Crystal  Space group  System  Functional  Remark  Result  observed
spinel Ge3N4  -  biaxial ε_∥ = -1.5%, (001) plane  PBE+D3(BJ)  -  energy relative to the unstrained cell 5.943 meV/atom; mean in-plane stress, positive in tension -6.238 GPa  -
trigonal Ge3Si  #156  +5.4% [1-100]/[0001] shear strain  DFT-PBEsol  -  energy relative to the unstrained cell 7.966 meV/atom; shear stress 2.161 GPa  -
zinc-blende SiGe  -  at a pressure of 2 GPa  DFT (LDA)  -  volume 20 Å³/atom  -
monoclinic Y2GeSnO7  #8  (010)-plane biaxial strain: -2.25%, cell clamped out of plane  optB88-vdW  doubtful: it includes the strain energy of another functional's geometry  energy relative to the unstrained cell 8.833 meV/atom  -
orthorhombic CsCaI3  Pnma  -  PET-OMAD-S (machine-learned potential)  -  volume 42 Å³/atom  -
monoclinic In2GaAl3Sb3As3  #8  -  SevenNet-l3i5 (machine-learned potential)  without LO-TO splitting  highest zone-center phonon frequency 284 cm-1  -
α-PbO2-type SiO2  -  -  DFT-PBEsol  -  volume 8 Å³/atom  SiO2 (P3121): volume = 12.62 Å³/atom (diffraction)
Na4MgAu  I422  -  DFT-PBE  doubtful; without LO-TO splitting  highest zone-center phonon frequency 279 cm-1  -
rhombohedral La2TiFeO6  #148  biaxial ε_∥ = -2%, (0001) plane  DFT-PBEsol  -  density of states within about 0.2 eV of the Fermi level 0.339 states/eV per atom; spin polarisation near the Fermi level -100 %; largest spin moment on one atom 3.540 μB; energy relative to the unstrained cell 8.986 meV/atom; mean in-plane stress, positive in tension -5.941 GPa  -
PtPdSe2S2  P-1  -  rev-vdW-DF2  -  calculated band gap 0.3 eV  -
tetragonal B2NAs  #115  (110)-plane biaxial strain: +1%, cell clamped out of plane  MACE-MPA-0+D3(BJ) (machine-learned potential)  doubtful: it relaxed to a cell whose proportions differ from the given one's by over 8%  lowest optical phonon at the zone centre (negative if imaginary) 309.9 cm⁻¹  -
tetragonal TiTaRuCu  #99  -  PET-OMat-S (machine-learned potential)  -  volume 15 Å³/atom  -
tetragonal Fe6CoPt  #123  under uniaxial strain of -1.2% in the [110] direction  DFT-PBE  -  net magnetic moment 2.3 μB/atom  -
trigonal RuNiCu  #156  fixed CoNiCu cell  DFT-PBE  -  density of states within about 0.2 eV of the Fermi level 1.074 states/eV per atom; mean Fermi velocity 3.193 10⁵ m/s  -
monoclinic La4Y2O9  #12  biaxial ε_∥ = -0.75%, (100) plane  DFT-PBEsol  -  hole mass (harmonic mean over directions) 1.607 m_e; energy relative to the unstrained cell 0.959 meV/atom; mean in-plane stress, positive in tension -1.346 GPa  -
hexagonal MoRu9  #187  biaxial ε_∥ = -1%, (0001) plane  DFT-r2SCAN  -  volume 14 Å³/atom  -